PBEsol run on tetragonal Mn7CuN2 (manganese copper nitride) (P4/mmm) (remark: doubtful: the cell isn't fully relaxed) finished: volume = 10 Å³ per atom
PET-OMat-S (machine-learned potential) run on tetragonal intermetallic Pd2AuMg (P4_2/mmc) (remark: without LO-TO splitting) finished: top optical phonon = 307 cm⁻¹
r2SCAN run on Hf3SiO (Cmcm), at 3 GPa finished: volume = 15 Å³ per atom
HSE06 run on L10 FePt finished: net moment = 1.8 μB per atom [experiment: net moment 1.7 μB/atom]
HSE06 run on rutile NbO2 (P4_2/mnm) finished: calculated band gap = 0.0 eV [experiment: NbO2 (I41/a): band gap 0.88 eV]
LDA run on HfZrN2O (I4mm) (remark: doubtful) finished: mean electron mass = 0.32 electron masses
r2SCAN run on trigonal Ti3NbAl2N2 (titanium niobium aluminum nitride) (P3m1) finished: energy of formation = -1.2 eV per atom
LAK run on rhombohedral As2SSe2 (R-3m) (remark: doubtful) finished: mean electron mass = 0.17 electron masses
r2SCAN run on orthorhombic Cu2GeTe3 (Imm2), +0.5% [001] uniaxial strain finished: density of states within about 0.2 eV of the Fermi level = 0.153 states/eV per atom
PBEsol run on monoclinic Ta4ReS10 (tantalum rhenium sulfide) (Cm), with the lattice vectors of Ta4ReSe10 finished: density of states within about 0.4 eV of the Fermi level = 0.423 states/eV per atom, largest spin moment on one atom = 0.000 μB
PBEsol run on BaCdAsF (P4/nmm) finished: hole mass (harmonic mean over directions) = 0.346 m_e
HSE06 run on monoclinic C2Cr2HfN2Ta (C2/m) finished: calculated band gap = 0.0 eV
MS0 run on tetragonal AlCo2Ir2Ti2Zn (P-4m2) (remark: doubtful: it includes the strain energy of another functional's geometry) finished: energy of formation = -0.8 eV per atom
HSE06 run on Mn3Sn (P63/mmc) finished: net moment = 2.6 μB per atom
PBEsol run on VFeCoGa (F-43m), +0.8% uniaxial strain along [001] finished: volume = 11 Å³ per atom
PET-MAD-S 1.6 (machine-learned potential) run on hexagonal AsC2SeSn4 (P-6m2) finished: energy of formation = 0.7 eV per atom